{"formula": "ThGeS", "sg": "No. 139", "xc": "r2SCAN+rVV10, for the best-conducting or the mean polarisation", "remark": "above a zero of ε1 at 1.74 eV that is too damped to count", "ħω_p of the lowest plasmon (most conductive polarisation or polarisation average) [eV]": 17.55}
{"formula": "Sc2MoO6", "sg": "No. 150", "case": "temperature: 300", "xc": "DFT-HSE06", "c-axis κ_l at T = 300 K obtained by solving the BTE at the HSE06 level [W/mK]": 2.86}
{"formula": "magnesium metavanadate (MgV2O6)", "sg": "No. 2", "xc": "r2SCAN with the gap of HSE06, with independent particles", "Im(ñ) of the film at 248 nm": 0.79, "n (film, λ = 248 nm)": 2.98}
{"formula": "C3S (Ca3SiO5)", "sg": "No. 186", "case": "(10-10) facet", "xc": "DFT-r2SCAN", "surface energy σ [J m-2]": 1.3}
{"formula": "LiGaSe2", "sg": "Pna21", "lab value": "band gap = 3.66 eV (at 80 K, from the optical absorption edge, on a single crystal)", "xc": "DD-RSH-CAM with spin-orbit coupling", "calculated bandgap energy [eV]": 3.8}
{"formula": "CaAg2Te2", "sg": "P-3m1", "xc": "DFT-r2SCAN", "bulk elastic modulus [GPa]": 46}
{"formula": "CuPt-ordered InGaP2", "sg": "R3m", "xc": "DFT-r2SCAN", "r2SCAN-BTE phonon thermal conductivity at 300 K, maximised over all directions [W/mK]": 45.74}
{"formula": "LaAl2Si2", "sg": "P-3m1", "xc": "r2SCAN, with independent particles", "Im(ñ) of the film at 193 nm": 2.43, "n (film, λ = 193 nm)": 0.89, "thickness giving an optical density (OD) of 3 at a wavelength of 193 nm [nm]": 47}